[PET-OMat-S (machine-learned potential)] barium cadmium telluride (Ba4CdTe5) (I4/mmm, No. 139) (remark: without LO-TO splitting): highest Γ-point phonon frequency = 149 cm-1
[r2SCAN] Sn8Si7C (R3m, No. 160) (remark: without LO-TO splitting): highest Γ-point phonon frequency = 549 cm-1
[r2SCAN] Si (C2/m, No. 12) (remark: without LO-TO splitting): highest Γ-point phonon frequency = 543 cm-1 [experimental value: Si (diamond, Fd-3m): highest zone-centre phonon 15.56 THz (Raman spectroscopy)]
[r2SCAN] CsKPdCl4 (Pmmm) (remark: without LO-TO splitting): highest Γ-point phonon frequency = 320 cm-1
[r2SCAN] silver copper aluminum oxide (AgCuAl2O4) (P-6m2, No. 187), +0.5% biaxial strain in the (0001) plane (remark: without LO-TO splitting): highest Γ-point phonon frequency = 829 cm-1
[MACE-MPA-0+D3(BJ) (machine-learned potential)] Al2Ga2SbAs3 (Pmm2, No. 25) (remark: without LO-TO splitting): highest Γ-point phonon frequency = 347 cm-1
[HSE06] Au-Cu compound Au3Cu (Pm-3m, No. 221), -2% biaxial strain in the (110) plane (remark: without LO-TO splitting): highest Γ-point phonon frequency = 168 cm-1
[r2SCAN] strontium silver lead sulfide (SrAg2PbS4) (I-42m, No. 121), +1.5% uniaxial strain along [100], other dimensions held (remark: without LO-TO splitting): highest Γ-point phonon frequency = 288 cm-1
[r2SCAN+D3(BJ)] BiSbSTeSe (Cm, No. 8), -1% biaxial strain in the (100) plane (remark: without LO-TO splitting): highest Γ-point phonon frequency = 241 cm-1
[r2SCAN] L10 CoPt (P4/mmm), +2% uniaxial strain along [001], other dimensions held (remark: without LO-TO splitting): highest Γ-point phonon frequency = 195 cm-1
[GFN1-xTB (tight binding)] 1T-PtS2 (P-3m1, No. 164) (remark: doubtful: it relaxed to a cell whose proportions differ from the given one's by over 8%; without LO-TO splitting): highest Γ-point phonon frequency = 262 cm-1 [experimental value: PtS2 (P-3m1): highest zone-centre phonon 343 cm⁻¹ (film, Raman)]
[MEAM (force field)] Mn-Fe-Ni compound MnFe2Ni (I4/mmm, No. 139) (remark: without LO-TO splitting): highest Γ-point phonon frequency = 250 cm-1
[PET-OMat-S (machine-learned potential)] Sc2Te2Se (Cc, No. 9) (remark: without LO-TO splitting): highest Γ-point phonon frequency = 264 cm-1
[EAM (force field)] Fe-Pd compound Fe7Pd (R-3m, No. 166) (remark: without LO-TO splitting): highest Γ-point phonon frequency = 271 cm-1
[PBEsol] Mg3BN3 (P63/mmc, No. 194) (remark: without LO-TO splitting): highest Γ-point phonon frequency = 1811 cm-1
[HSE06] Ti-Cu-Pt compound TiCu2Pt2 (I4/mmm, No. 139) (remark: without LO-TO splitting): highest Γ-point phonon frequency = 277 cm-1